[PBEsol] Ta2WMoC4 (Amm2), -3% biaxial strain in the (010) plane: volume per atom = 10.2 Å3/atom
[CHGNet 0.3.0 (machine-learned potential)] Rb2KFeF6 (Fm-3m): volume per atom = 18.4 Å3/atom [measured: volume 17.44 Å³/atom (293 K, diffraction)]
[SevenNet-l3i5+D3(BJ) (machine-learned potential)] SrCaZr2O6 (P4/mmm): volume per atom = 14.4 Å3/atom
[PBE] YSc2InN4 (P4/mmm): volume per atom = 12.8 Å3/atom